We ran r2SCAN on the Ti4Os5Ge(510) surface [No. 12] and found that its surface formation energy is 2.9 J/m^2.

When SrMgPt [No. 129] is calculated with r2SCAN, the elastic shear modulus is 26 GPa and the Young's modulus (Y) is 67 GPa.

When CuCdGeO4 [No. 91] is calculated with r²SCANh, the calculated smallest direct gap is 2.15 eV, the ρ is 6.52 g/cm³ and the decomposition energy (negative if stable) is 52 meV/atom.

When Ca2Ta2O7 [Fd-3m] is calculated with r2SCAN, the average volume per atom is 13 Å³ per atom. In the lab, it shows a volume of 12.67 Å³/atom (diffraction).

We ran HSE06 on Pb12HgZr11O36 [No. 1] and found that its formation energy per atom is -2.3 eV atom⁻¹.

We ran r2SCAN on the (105) surface of SmNi2As2 [I4/mmm] (no spin) and found that its surface formation energy is 0.9 J/m^2.

We ran PBEsol on Ni2SbTe [P-6m2] and found that its net magnetization is 0.0 Bohr magnetons per atom.

We ran r2SCAN on the TiMo2B4(015) surface [No. 71] and found that its work function is 4.6 eV.

When LaZr3C2N2 [No. 166] is calculated with r2SCAN, the elastic shear modulus is 143 GPa and the Young's modulus (Y) is 349 GPa.

We ran r2SCAN on NASICON-type Na4Zr2Si3O12 and found that its elastic shear modulus is 62 GPa and its Young's modulus (Y) is 155 GPa.

We ran r²SCAN+rVV10 on Ca9YCu8O16Cl4 [No. 65] and found that its largest atomic magnetic moment is 0.43 μ_B, its μ_0M_s is 0.00 T, its Fermi-level spin polarization magnitude is 0.00 % and its energy change from FM to the most stable non-FM ordering is -31 meV per magnetic atom.

When RbKVSeO5F [No. 14] is calculated with r2SCAN, the ρ is 3.14 g/cm³, the decomposition energy (negative if stable) is 49 meV/atom and the cohesive energy E_c is 4.45 eV atom⁻¹.

We ran r²SCAN+rVV10 on the (10-10) surface of KSr7Bi3Te3 [R3] (remark: may be polar) and found that its surface formation energy is 0.7 J/m^2.

We ran r²SCAN+rVV10 on MgHf2N2Se2 [R-3m] and found that its calculated energy band gap is 1.6 eV.

When the CuTcO4(01-11) surface [No. 152] is calculated with r²SCAN+U+rVV10, the surface formation energy is 0.3 J/m^2.

We ran r²SCAN+rVV10 on KHf4Si6Te2 [No. 65] and found that its average volume per atom is 20 Å³ per atom.